Sc2AlIn (space group Fm-3m) by WC -> N(E) within ~0.2 eV of E<sub>F</sub> 0.522 states/eV per atom, average v<sub>F</sub> 2.817 10⁵ m/s
SiP (space group R3m) by HSE06+D3(BJ) -> calculated bandgap energy 0.81 eV [lab value: SiP (Cmc21): band gap 1.71 eV]
Sc<sub>3</sub>CoAl<sub>3</sub>Ga<sub>2</sub> (space group P-62m) by DFT-r2SCAN -> N(E) within ~0.2 eV of E<sub>F</sub> 0.371 states/eV per atom
PtPdSe<sub>4</sub> (space group P2<sub>1</sub>/c) by optB88-vdW -> atomic volume 23.2 Å^3/atom
CoGe<sub>2</sub> (space group Cmce), +1.5% (001) biaxial strain by DFT-HSE06 -> calculated bandgap energy 0.00 eV [lab value: unstrained CoGe2 (phase not stated): band gap 0 eV (metallic, no gap)]
Ru<sub>3</sub>GeSi<sub>2</sub> (space group P4/mmm) by DFT-r2SCAN -> ρλ figure of merit for c-axis transport 17.56 10⁻¹⁶ Ω m²
TaWMo<sub>4</sub> (space group P-3m1) by optB88-vdW -> atomic volume 16.2 Å^3/atom
As<sub>2</sub>Se<sub>3</sub> (space group P-3m1), at a pressure of 1 GPa by r²SCAN+D3(BJ) -> softest optical mode frequency at q = 0 (negative if unstable) 64.80 cm⁻¹
α-PbO (space group P4/nmm), +3% biaxial strain in the (110) plane, other dimensions held by r²SCAN+rVV10 (remark: without LO-TO splitting) -> highest Γ-point phonon frequency 415 cm⁻¹
KCu2BiCl6 (space group R-3) by vdW-DF-cx -> atomic volume 29.1 Å^3/atom
La<sub>2</sub>PdCu<sub>3</sub> (space group Pmm2) by MS2 -> calculated bandgap energy 0.00 eV
RhPt<sub>5</sub> (space group C2/m) by PET-MAD-S 1.6 (machine-learned potential) -> B<sub>0</sub> 222 GPa
SiO2 (space group C2) by HSE06+BSE -> binding energy E<sub>bind</sub> of the lowest momentum-direct exciton 1.331 eV, refractive index at 589 nm including excitonic effects 1.536 [lab value: SiO2 (phase not stated): refractive index 1.54 (powder, filler pigment); SiO2 (α-quartz, P3121): exciton binding energy 0.6 eV (single crystal, approximate, absorption edge minus first exciton peak)]
AgCu2Sn2 (space group P-6m2) by DFT-HSE06 -> softest optical mode frequency at q = 0 (negative if unstable) -46.46 cm⁻¹
SrSn<sub>2</sub>Ge<sub>2</sub> (space group P-3m1) by PET-OMat-S (machine-learned potential) -> atomic volume 28.5 Å^3/atom
Y3Fe2Zn (space group P4/mmm) by HISS -> calculated bandgap energy 0.00 eV